First-principles data

## rock salt BaSe, at 0.5 GPa
DFT (r2SCAN) results
computed smallest valence-to-conduction band gap at the same k-point: 2.536 eV
experiment: BaSe (NaCl type, Fm-3m) at ambient pressure: smallest direct gap 3.66 eV (single crystal, 2 K, direct gap at X point)

## SnSiO4 (No. 82)
HSE06@PBE results
computed smallest valence-to-conduction band gap at the same k-point: 5.357 eV

## GaAlN2 (No. 156), +1.5% shear strain between [0001] and [1-100]
HSE06@PBE results
computed smallest valence-to-conduction band gap at the same k-point: 3.855 eV

## Na2SrPbS4 (No. 121), on the lattice of Na2SrGeS4
DFT (r2SCAN) results
computed smallest valence-to-conduction band gap at the same k-point: 2.116 eV

## Pd3Nb2S8 (No. 55)
BLYP results
computed smallest valence-to-conduction band gap at the same k-point: 0.854 eV

## Na3Li3Cl4I2 (No. 10), +3% biaxial strain in the (100) plane
HSE06@PBE results
computed smallest valence-to-conduction band gap at the same k-point: 3.723 eV

## ScGa2AlN4 (No. 6), +2% uniaxial strain along [010]
hybrid DFT (HSE06) results
computed smallest valence-to-conduction band gap at the same k-point: 3.820 eV

## WMoS4 (No. 187), +1.2% biaxial strain in the (0001) plane
DFT (r2SCAN) results
computed smallest valence-to-conduction band gap at the same k-point: 1.501 eV
experiment: unstrained WMoS4 (alloy, P63/mmc): smallest direct gap 1.92 eV (80 K, reflectance)

## epsilon-FeSi (P213), -1.6% uniaxial strain along [111]
DFT-PBEsol results
remark: doubtful: the gap is so narrow that the bands may be crossed or inverted
computed smallest valence-to-conduction band gap at the same k-point: 0.139 eV
experiment: unstrained FeSi (cubic FeSi (B20), P213): smallest direct gap 0.07 eV (single crystal, 7 K, spectroscopic ellipsometry)

## HgCdSe2 (P3m1), at 3 GPa
hybrid DFT (HSE06) results
computed smallest valence-to-conduction band gap at the same k-point: 0.307 eV

## In3P2As (No. 44), +4.5% uniaxial strain along [100]
hybrid DFT (HSE06) results
computed smallest valence-to-conduction band gap at the same k-point: 0.583 eV

## Y3NbO7 (No. 65)
DFT (LDA) results
computed smallest valence-to-conduction band gap at the same k-point: 2.772 eV

## CsLiCrO4 (No. 216), +1.5% biaxial strain in the (111) plane
HSEsol results
computed smallest valence-to-conduction band gap at the same k-point: 4.198 eV

## ScBiAl2O6 (R3), +1.6% uniaxial strain along [0001]
PBE0 results
remark: doubtful: the step to a band edge, which was taken from another method's bands, may not hold here
computed smallest valence-to-conduction band gap at the same k-point: 5.191 eV

## Hf2TiGeO8 (No. 3)
DFT (r2SCAN) results
computed smallest valence-to-conduction band gap at the same k-point: 3.509 eV

## ScAl3N4 (No. 221)
DFT-PBE results
computed smallest valence-to-conduction band gap at the same k-point: 2.108 eV

## GaAl3N4 (No. 115)
DFT (LDA) results
computed smallest valence-to-conduction band gap at the same k-point: 3.297 eV
experiment: Al0.75Ga0.25N (alloy, wurtzite, P63mc): band gap 5.25 eV (film, 300 K, deep-UV photoluminescence)

## orthorhombic ZnGeN2 (Pna21), +4.5% biaxial strain in the (001) plane, other dimensions held
HSE06@PBE results
computed smallest valence-to-conduction band gap at the same k-point: 2.503 eV
experiment: unstrained ZnGeN2 (Pna21): band gap 3.2 eV

## RbCaInP2 (No. 115), -2.4% biaxial strain in the (001) plane
GW (G₀W₀@PBE) results
computed smallest valence-to-conduction band gap at the same k-point: 1.877 eV

## PbSi2C3 (No. 156)
WC results
computed smallest valence-to-conduction band gap at the same k-point: 1.153 eV

## weberite-type Y3TaO7 (No. 20), +3.38% shear strain between [010] and [001]
DFT-PBE results
computed smallest valence-to-conduction band gap at the same k-point: 3.840 eV

## Ge3Si11 (No. 160), +0.5% uniaxial strain along [0001]
PBE0 results
computed smallest valence-to-conduction band gap at the same k-point: 2.463 eV

## Ga3AlP4 (No. 156)
GLLB-SC results
computed smallest valence-to-conduction band gap at the same k-point: 2.420 eV

## MgY2GeO6 (No. 123)
DFT-PBEsol results
computed smallest valence-to-conduction band gap at the same k-point: 2.925 eV